Sr2Tc2Si2C [C2/m]
functional: r2SCAN
Bader volume averaged over Sr sites: 18.9 Å3
Bader volume averaged over Tc sites: 20.8 Å3
Bader volume averaged over Si sites: 24.0 Å3
Bader volume averaged over C sites: 15.4 Å3

Sc6Rh5Al7 [P63/mcm]
functional: r2SCAN
electron occupation of the 3d subshell per scandium atom: 1.8
E$_{F}$-referenced center of mass of the occupied Sc 3d partial DOS: -1.84 eV
electron occupation of the 4d subshell per rhodium atom: 8.4
E$_{F}$-referenced center of mass of the occupied Rh 4d partial DOS: -2.79 eV
electron occupation of the 3p subshell per aluminum atom: 2.4
E$_{F}$-referenced center of mass of the occupied Al 3p partial DOS: -2.94 eV

orthorhombic UCaLiS$_{4}$ [Imma]
functional: r2SCAN+rVV10
net magnetic moment μ: 0.0 μB per atom

monoclinic CoRbC$_{4}$O$_{4}$ [C2/c]
functional: r2SCAN
B/G: 2.70
longitudinal wave velocity: 2.64 km s⁻¹
transverse acoustic velocity: 1.32 km s⁻¹
average sound speed v$_{avg}$: 1.48 km s⁻¹
T$_{D}$: 165 K
minimum lattice thermal conductivity: 0.41 W/(m K)

monoclinic RhHgTeO$_{6}$ [C2/c]
functional: r2SCAN
hole mass along an axis tilted 30° from [10$\bar{1}$]: 0.59 m₀
hole mass along an axis tilted 4° from [101]: 3.0 m₀
hole effective mass along the b axis: 8.2 m₀

monoclinic CrInS$_{3}$ [P2$_{1}$/m]
functional: r2SCAN+rVV10 shifted to the HSE06 gap
calculated absorption onset energy minus bandgap: 0.57 eV
threshold energy for direct absorption of 10 per micrometer: 2.75 eV
linear absorption coefficient (direct transitions, 589 nm): 0.00 per μm
photovoltaic efficiency limit of a 0.5 μm film from direct optical transitions: 12.5 %

cubic IrMoHf$_{2}$ [Fm$\bar{3}$m]
functional: r2SCAN
plasma energy: 5.37 eV
Fermi velocity v$_{F}$ (rms): 4.76 ×10⁵ m/s
ρ$_{0λ}$ product: 9.97 ×10⁻¹⁶ Ω m²
spin polarization P of the electric current: -2 %

monoclinic WMnBiO$_{6}$ [Cc]
functional: r2SCAN+U
modulus of the Mn atomic spin moment with SO coupling: 3.32 Bohr magnetons
total m$_{s}$ (with SOC): 3.99 μB per formula unit

orthorhombic YbPrSe$_{3}$ [Cmcm]
functional: r2SCAN+rVV10
optical reflectivity R at 450 nm: 24 %
optical reflectivity R at 550 nm: 23 %
optical reflectivity R at 633 nm: 22 %
optical reflectivity R at 650 nm: 22 %

cubic PbAgLi$_{2}$ [F$\bar{4}$3m]
functional: r2SCAN
interband part of Im ε(ω) at a photon energy of 0.5 eV: 17
interband part of Im ε(ω) at a photon energy of 0.75 eV: 11
interband part of Im ε(ω) at a photon energy of 1 eV: 18
interband part of Im ε(ω) at a photon energy of 1.25 eV: 7.3
interband part of Im ε(ω) at a photon energy of 1.5 eV: 3.7
interband part of Im ε(ω) at a photon energy of 2 eV: 1.5

NaSrLaF6 [P3]
functional: HSE06
calculated E$_{gap}$: 9.5 eV

hexagonal Al$_{3}$Y$_{5}$Ca [P6$_{3}$/mcm]
functional: r2SCAN
minimum Y–Al interatomic distance: 3.03 angstrom
minimum Ca–Ca interatomic distance: 3.35 angstrom
minimum Y–Y interatomic distance: 3.35 angstrom

Th3As2N2 [C2/m]
functional: r2SCAN
electron occupation of the 4p subshell per arsenic atom: 3.8
occupied As 4p band center relative to the valence band maximum: -1.59 eV
electron occupation of the 2p subshell per nitrogen atom: 3.8
occupied N 2p band center relative to the valence band maximum: -2.81 eV

Y5Ge3O [P63/mcm]
functional: r2SCAN
electron occupation of the 4d subshell per yttrium atom: 1.9
E$_{F}$-referenced center of mass of the occupied Y 4d partial DOS: -2.59 eV
electron occupation of the 4s subshell per germanium atom: 1.3
E$_{F}$-referenced center of mass of the occupied Ge 4s partial DOS: -8.49 eV
electron occupation of the 4p subshell per germanium atom: 3.2
E$_{F}$-referenced center of mass of the occupied Ge 4p partial DOS: -2.24 eV

orthorhombic Ga$_{2}$ZnAg$_{4}$ [Immm]
functional: r2SCAN
optical reflectivity R at 450 nm: 73 %
optical reflectivity R at 550 nm: 70 %
optical reflectivity R at 633 nm: 78 %
optical reflectivity R at 650 nm: 79 %

tetragonal GaZn$_{3}$Au$_{4}$ [I4/mmm]
functional: r2SCAN
mean net atomic charge of Au from Bader analysis: -0.63 e
mean net atomic charge of Zn from Bader analysis: 0.63 e
mean net atomic charge of Ga from Bader analysis: 0.64 e

Ta4VRu3 [P4/mmm]
functional: r2SCAN
electron occupation of the 5d subshell per tantalum atom: 3.8
E$_{F}$-referenced center of mass of the occupied Ta 5d partial DOS: -3.29 eV
electron occupation of the 3d subshell per vanadium atom: 4.1
E$_{F}$-referenced center of mass of the occupied V 3d partial DOS: -1.60 eV
electron occupation of the 4d subshell per ruthenium atom: 7.3
E$_{F}$-referenced center of mass of the occupied Ru 4d partial DOS: -3.74 eV

tetragonal Au$_{2}$La$_{2}$Sr [P4/mbm]
functional: r2SCAN
(ρλ)_max (worst transport axis): 20.2 ×10⁻¹⁶ Ω m²

orthorhombic AlNi$_{2}$Nb$_{2}$ [Cmmm]
functional: r2SCAN
interband part of Im ε(ω) at a photon energy of 3 eV: 20
interband part of Im ε(ω) at a photon energy of 5 eV: 10

Sr(NO3)2 [Pa-3]
functional: r2SCAN
modulus of rigidity (G): 14.0 GPa
elastic modulus: 37.2 GPa
Poisson coefficient: 0.33
mass density: 3.00 g cm⁻³
inverse volume compressibility: 37.2 GPa
A$_{U}$: 0.90
experiment: shear modulus 11.5 GPa (293 K, Hill average of single-crystal elastic constants), Young's modulus 30.9 GPa (293 K, Hill average of single-crystal elastic constants), Poisson's ratio 0.347 (293 K, Hill average of single-crystal elastic constants), density 3 g/cm³ (290 K), bulk modulus 33.7 GPa (at 293 K)

tetragonal ZnNi$_{9}$Cr$_{2}$ [P4/mmm]
functional: r2SCAN
logarithmic volume derivative of the magnetic moment: 2.15
inverse volume compressibility: 191 GPa

catangasite (TaGa$_{3}$Ca$_{3}$Si$_{2}$O$_{14}$)
functional: r2SCAN
minimum Si–O interatomic distance: 1.60 angstrom
minimum Ga–O interatomic distance: 1.83 angstrom
minimum Ta–O interatomic distance: 1.98 angstrom
minimum Ca–O interatomic distance: 2.35 angstrom

orthorhombic VAlZnO$_{4}$ [Imma]
functional: r2SCAN+U shifted to the HSE06 gap
static index of refraction (electronic only): 1.94
electronic dielectric constant: 3.75
real part of the complex refractive index at 589 nm: 2.00
Δn (long-wavelength limit): 0.146
birefringence (λ = 589 nm): 0.223
Abbe number: 13

orthorhombic AgRuMg$_{4}$La$_{2}$ [Amm2]
functional: r2SCAN
Re(ε) at 633 nm: -5.2
imaginary permittivity ε″ at 633 nm: 18